Q: What does DFT (LDA) give for Ba₂CaSe₃ (P-3m1)?
A: The atomic volume is 30.8 Å³/atom.

Q: What does DFT-HSE06 give for ordered Sc₄ZrZn₀.₅Hg₀.₅ (I4/mmm)?
A: The atomic volume is 23.4 Å³/atom.

Q: What does r²SCAN+SOC give for ordered In₀.₈Ga₀.₂As (I-4)?
A: The atomic volume is 27.2 Å³/atom.

Task: estimate the AM05 result for HfSn₂GeO₈ (Pmmm).
Answer: atomic volume 11.6 Å³/atom

Task: estimate the DFT-PBEsol result for Cs₃Cl₂I (P-3m1).
Answer: atomic volume 45.5 Å³/atom

Task: estimate the DFT-HSE06 result for C₃Si₅ (I-42m).
Answer: atomic volume 12.3 Å³/atom

Q: What does DFT-r2SCAN give for GaSbTe3 (P21/m)?
A: The atomic volume is 32.7 Å³/atom.

Task: estimate the DFT-HSE06 result for BaLuAgSe3 (Cmcm).
Answer: atomic volume 26.7 Å³/atom

Task: estimate the DFT (LDA) result for Cu3Au-type HfIr₃.
Answer: atomic volume 14.8 Å³/atom
Measurements on it find a volume of 15.23 Å³/atom (diffraction).

Task: estimate the PET-OMat-S+D3(BJ) (machine-learned potential) result for krypton (Kr) (P6₃/mmc) (at 1 gigapascals).
Answer: atomic volume 41.3 Å³/atom

Task: estimate the r²SCAN+D3(BJ) result for ordered Cd₀.₂₅Hg₀.₇₅O (Pm) (+2% equibiaxial strain in (010)).
Answer: atomic volume 15.5 Å³/atom

Q: What does PET-MAD-S 1.6+D3(BJ) (machine-learned potential) give for BiPTe₂S (P2/m)?
A: The atomic volume is 28.4 Å³/atom.

Task: estimate the MACE-MPA-0 (machine-learned potential) result for ZrFe₄Au (F-43m) (-0.5% equibiaxial strain in (001)).
Answer: atomic volume 14.1 Å³/atom

Task: estimate the DFT-PBEsol result for cubic inverse perovskite Ca₃GeO (at 4 gigapascals).
Answer: atomic volume 19.3 Å³/atom
In the lab, Ca3GeO (Pm-3m) at ambient pressure shows a volume of 21.14 Å³/atom (diffraction).

Q: What does PET-OMAD-S+D3(BJ) (machine-learned potential) give for ordered Mg₀.₅Zn₀.₅S (P-4m2)?
A: The atomic volume is 20.2 Å³/atom.

Q: What does PET-MAD-S 1.6 (machine-learned potential) give for ilmenite magnesium titanate (-4.5% uniaxial deformation along [0001])?
A: The atomic volume is 9.9 Å³/atom.
In experiments on unstrained MgTiO3 (R-3), the volume is 10.25 Å³/atom (diffraction).

Q: What does DFT-PBEsol give for Li₂AgSn (F-43m)?
A: The atomic volume is 17.0 Å³/atom.
In experiments on it, the volume is 17.58 Å³/atom (diffraction).

Task: estimate the AM05 result for PtCoZnGa (F-43m) (remark: not the ground state).
Answer: atomic volume 12.9 Å³/atom

Q: What does DFT (LDA) give for Cu2ZnSnS4 (I-42m)?
A: The atomic volume is 18.9 Å³/atom.
Experimentally, Cu2ZnSnS4 (I-4) has a volume of 20.02 Å³/atom (293 K, diffraction).

Q: What does r²SCAN+SOC give for InAl₂NSb₂ (Cm)?
A: The atomic volume is 23.3 Å³/atom.

Task: estimate the DFT-HSE06 result for Ga₂AlP₂As (P-3m1) (at 6 gigapascals).
Answer: atomic volume 16.3 Å³/atom

Task: estimate the SevenNet-l3i5 (machine-learned potential) result for CaMgScWO₆ (Cm).
Answer: atomic volume 12.1 Å³/atom

Q: What does DFT-PBEsol give for PtRhB₂ (I-4m2)?
A: The atomic volume is 13.2 Å³/atom.

Task: estimate the DFT (LDA) result for ordered Cd₀.₂Hg₀.₄Zn₀.₄Te (R3m).
Answer: atomic volume 30.3 Å³/atom

Q: What does PET-OMat-S (machine-learned potential) give for CsNdS2 (P63/mmc) (at 2 GPa)?
A: The atomic volume is 30.1 Å³/atom.

Task: estimate the PET-OMat-S (machine-learned potential) result for ordered Rb₀.₅K₀.₅CaP (P4mm).
Answer: atomic volume 32.6 Å³/atom

Q: What does DFT (LDA) give for LiS₈ (P-1) (at 6 gigapascals)?
A: The atomic volume is 16.7 Å³/atom.

Q: What does DFT-r2SCAN give for K₂Li₂SnTe₄ (Fmm2) (+2.4% equibiaxial strain in (001))?
A: The atomic volume is 33.6 Å³/atom.

Task: estimate the r²SCAN+SOC result for W2B (I4/mcm) (+3% uniaxial strain along [100]).
Answer: atomic volume 12.4 Å³/atom
In experiments on unstrained W2B (I4/mcm), the volume is 12.26 Å³/atom (diffraction).

Task: estimate the DFT-PBEsol result for half-Heusler ZrRuTe (+1.6% uniaxial deformation along [111]).
Answer: atomic volume 20.5 Å³/atom

Q: What does GAM give for RuAl₂ (I4/mmm) (-1.5% uniaxial deformation along [110])?
A: The atomic volume is 13.6 Å³/atom.

Q: What does DFT-HSE06 give for vanadium diantimonide (VSb₂) (I4/mcm)?
A: The atomic volume is 19.5 Å³/atom.
In the lab, it shows a volume of 20.18 Å³/atom (293 K, diffraction).